PBE+D3 run on BiSbSeTe2 (R3m, no. 160) finished: V/N = 31.6 Å³/atom
DFT (PBE) run on Sr2HfZrO6 (Fm-3m) finished: formation energy = -3.28 eV/atom
DFT (r2SCAN) run on Mn3PtN (R-3m, no. 166), at 8 GPa finished: electronic DOS in a window of about ±0.4 eV centered on the Fermi energy = 0.796 states/eV per atom, maximum local spin moment = 2.864 μ_B
PET-MAD-S 1.6+D3(BJ) (machine-learned potential) run on In3SbS2Se4 (Cm, no. 8) finished: formation energy = -0.62 eV/atom
MACE-MPA-0 (machine-learned potential) run on B2 RhAl (Pm-3m) finished: bulk modulus K = 204 GPa
hybrid DFT (HSE06) run on hafnium silicon selenide (P4/nmm, no. 129), (001) plane strained biaxially by -2% finished: computed E_gap = 0.00 eV
PET-OMAD-S (machine-learned potential) run on AgBS2 (R3m, no. 160) finished: lowest zone-center optical phonon frequency (negative if imaginary) = 58.69 cm^-1
DFT-LDA run on Pb4SSeTe2 (C2/m, no. 12), under uniaxial strain of -1.5% in the [100] direction finished: V/N = 29.2 Å³/atom
PET-OMat-S (machine-learned potential) run on Hf2NbTi2C5 (Imm2, no. 44), (001) plane strained biaxially by -1% finished: elastic strain energy = 3.902 meV per atom, half-trace of the in-plane stress tensor (compression negative) = -5.548 GPa
HSE06@PBE run on SiTeO4 (Cmmm, no. 65), at 10 GPa finished: computed E_g (direct) = 1.637 eV
DFT (r2SCAN) run on La2WO6 (P212121), +2% uniaxial strain along [010] finished: lattice constant a = 5.441 Å, cell parameter along the b axis = 9.611 Å, unit-cell edge length c = 10.32 Å, mass per unit volume = 6.864 g/cc, average nearest-neighbor distance ⟨d_NN⟩ = 2.033 Å, minimum first-shell distance around La = 2.363 Å
DFT (r2SCAN) run on Ag4Cu3Al (Pmm2, no. 25), +3% biaxial strain parallel to (100), zero out-of-plane strain (remark: doubtful) finished: elastic strain energy = 18.91 meV per atom
DFT (PBEsol) run on ZrHf3O8 (P-4m2, no. 115) (remark: doubtful) finished: harmonic mean of the directional hole effective masses = 2.071 m₀
PBE+U run on silver chromium diselenide (R3m, no. 160), +1% biaxial strain parallel to (0001), zero out-of-plane strain finished: magnetization M = 0.75 μ_B/atom [lab value: unstrained AgCrSe2 (hexagonal delafossite-type, polar R3m): saturation moment per atom = 0.7 μB (single crystal, in a saturating field, pulsed-field magnetization)]
CHGNet 0.3.0 (machine-learned potential) run on Si4GeC3 (P-43m, no. 215), (001) plane strained biaxially by +1% finished: V/N = 12.8 Å³/atom
DFT (PBEsol) run on BaCaTi2O6 (Fm-3m, no. 225), (111) plane strained biaxially by +0.75% finished: computed E_gap = 1.77 eV
DFT (r2SCAN) run on D022 niobium trialuminide, at 1.5 GPa finished: electronic DOS in a window of about ±0.2 eV centered on the Fermi energy = 0.113 states/eV per atom
GFN1-xTB (tight binding) run on In6P5As (P3m1, no. 156) finished: bulk modulus K = 65 GPa
DFT (PBEsol) run on Pt3NiAl4 (R3, no. 146), (0001) plane strained biaxially by -0.5% finished: lattice constant a = 6.772 Å, unit-cell edge length c = 8.353 Å, mass per unit volume = 11.29 g/cc, average nearest-neighbor distance ⟨d_NN⟩ = 2.505 Å, minimum first-shell distance around Ni = 2.508 Å, distance from nickel to the furthest atom in its first coordination sphere = 2.596 Å
DFT (PBEsol) run on In2AlSb3 (Imm2, no. 44) finished: mass per unit volume = 5.262 g/cc, average nearest-neighbor distance ⟨d_NN⟩ = 2.720 Å, lattice constant a = 4.529 Å, cell parameter along the b axis = 13.56 Å, unit-cell edge length c = 6.390 Å, In-site bond length averaged over the 4 nearest neighbours = 2.816 Å
PET-MAD-S 1.6+D3(BJ) (machine-learned potential) run on sulphur (P3121, no. 152) finished: lowest zone-center optical phonon frequency (negative if imaginary) = 118.8 cm^-1
SCAN run on rhombohedral antimony (remark: doubtful) finished: electronic DOS in a window of about ±0.2 eV centered on the Fermi energy = 0.071 states/eV per atom
PET-OMat-S (machine-learned potential) run on Hf4Zn3 (P6/mmm, no. 191) finished: bulk modulus K = 102 GPa
PBE+D3(BJ) run on MoReS2Se2 (P-6m2, no. 187), under uniaxial strain of +1% in the [1-100] direction finished: lattice constant a = 3.179 Å, unit-cell edge length c = 12.48 Å, mass per unit volume = 7.708 g/cc, average nearest-neighbor distance ⟨d_NN⟩ = 2.468 Å, minimum first-shell distance around Mo = 2.404 Å, distance from molybdenum to the furthest atom in its first coordination sphere = 2.411 Å